Computed values

Calculations on GaCr₂TaO₈ (Cmmm) with r2SCAN yield a crystal density of 6.54 g/cc, an E_hull (compound itself excluded from the hull) of 72 meV atom⁻¹, a cohesive energy of the solid of 5.74 eV/atom and a D(E_F) of 0.12 per eV per atom.
With PBE, we obtain for BaMnSb2 (P4/nmm) a crystal density of 5.93 g/cc, an E_hull (compound itself excluded from the hull) of 17 meV atom⁻¹, a cohesive energy of the solid of 3.34 eV/atom and a D(E_F) of 0.11 per eV per atom.
Calculations on Cu₂B₃S₄ (C2/m) with r2SCAN yield an atomic volume of 13.5 Å³/atom.
Calculations on Ac2MgSb4 (I-4m2) with r²SCAN+rVV10 yield a crystal density of 7.00 g/cc, an E_hull (compound itself excluded from the hull) of 14 meV atom⁻¹, a cohesive energy of the solid of 3.92 eV/atom and a D(E_F) of 0.25 per eV per atom.
With r2SCAN, we obtain for Y₅Co₂Te₂ (Cmcm) a maximum magnetic moment on an individual atom of 1.44 μ_B, a volume magnetization μ_0M of 0.01 T, a magnitude of the spin polarisation of the Fermi-level density of states of 5 % and a ferromagnetic stabilization energy relative to the lowest competing magnetic order of 4 meV per magnetic atom.
With PBE, we obtain for HBO₂ (P2₁2₁2₁) a magnetization M of 0.00 μB/atom.
With r²SCAN+U+rVV10, we obtain for K2NiVF6 (P4/mmm) a crystal density of 3.75 g/cc and an E_hull (compound itself excluded from the hull) of 43 meV atom⁻¹.
Calculations on Pt₂CuAl (Fm3̄m) with r2SCAN yield a formation energy per atom of -0.70 eV/atom.
With r2SCAN, we obtain for Ni₂Pd₄CuZn (P4/mmm) a formation energy per atom of -0.16 eV/atom.
Calculations on Ca₂FeO₄ (P2₁/c) with r²SCAN+U (remark: the magnetic order is undecided) yield a maximum magnetic moment on an individual atom of 3.37 μ_B, a volume magnetization μ_0M of 0.56 T and a ferromagnetic stabilization energy relative to the lowest competing magnetic order of 0.0 meV per magnetic atom.
Calculations on Ba₂Bi₂O₂S₃ (C2/m) with a Pourbaix diagram (r²SCAN+rVV10, with tabulated energies of ions and oxides) yield a max. dissolved or volatilized atom fraction (O and H not counted, pH 7, E = −0.7 to 0.7 V) of 71 %, a volume of oxygen-bearing solid products relative to the original volume at the maximum Pourbaix decomposition energy (pH 7, −0.7 to 0.7 V) of 0.5 and a maximum Pourbaix decomposition energy at pH 7 from −0.7 to 0.7 V of 1.45 eV/atom.
With r2SCAN, we obtain for AgOsO₃ (R3̄c) a maximum magnetic moment on an individual atom of 1.02 μ_B, a volume magnetization μ_0M of 0.00 T and a ferromagnetic stabilization energy relative to the lowest competing magnetic order of -180 meV per magnetic atom.
Calculations on TiOF (Pna2₁) with r²SCAN+U yield a calculated minimum vertical gap between the valence and conduction bands of 1.62 eV.
With a learned potential, on a structure that the potential relaxed and DFT didn't, we obtain for BeB₂F₈ (I4̄2d) a volume after relaxation with a machine-learning interatomic potential instead of DFT of 14.56 Å³/atom, a MLIP formation energy (MLIP-relaxed structure, no DFT relaxation) of -3.137 eV/atom and a ML-potential decomposition energy (negative if stable, structure relaxed by the potential and not by DFT) of 38 meV atom⁻¹.
Calculations on Rb₃Fe₂Br₂Cl₇ (C2/m) with r²SCAN+U+rVV10 yield a crystal density of 3.49 g/cc and an E_hull (compound itself excluded from the hull) of -7 meV atom⁻¹.
With r2SCAN, we obtain for Cs₂TlGaF₆ (P3̄m1) a formation energy per atom of -2.79 eV/atom.
With HSE06, we obtain for Cs2MgMnF6 (P63mc) a redshift of the HSE06 gap E_g upon FM alignment of the moments of 0.21 eV and a HSE06 band gap E_g for ferromagnetic ordering of 5.94 eV.
With r2SCAN, we obtain for BaSr₂Zr₂O₇ (I4/mmm) a formation energy per atom of -3.48 eV/atom.
Calculations on TiV₄C₄ (I4/m) with r2SCAN yield a formation energy per atom of -0.69 eV/atom.
With r2SCAN, we obtain for Rb₂AgTaS₄ (Fddd) a crystal density of 4.03 g/cc, an E_hull (compound itself excluded from the hull) of -8 meV atom⁻¹ and a cohesive energy of the solid of 4.25 eV/atom.
Calculations on SrB₂C₂ (P4/mbm) with r2SCAN yield a formation energy per atom of -0.36 eV/atom.
Calculations on cubic GaMo₄S₈ with PBEsol yield a magnetization M of 0.08 μB/atom.
With RPBE against the same mixture, we obtain for Bi₃ThO₄F₅ (P2₁/m) (compare: mixture) an E_RPBE(compound) − E_RPBE(competing-phase mixture) of 16 meV atom⁻¹.
Calculations on Ti₃V₃Sb₂ (R32) with PBE yield a crystal density of 6.85 g/cc, an E_hull (compound itself excluded from the hull) of 57 meV atom⁻¹, a cohesive energy of the solid of 4.93 eV/atom and a D(E_F) of 1.62 per eV per atom.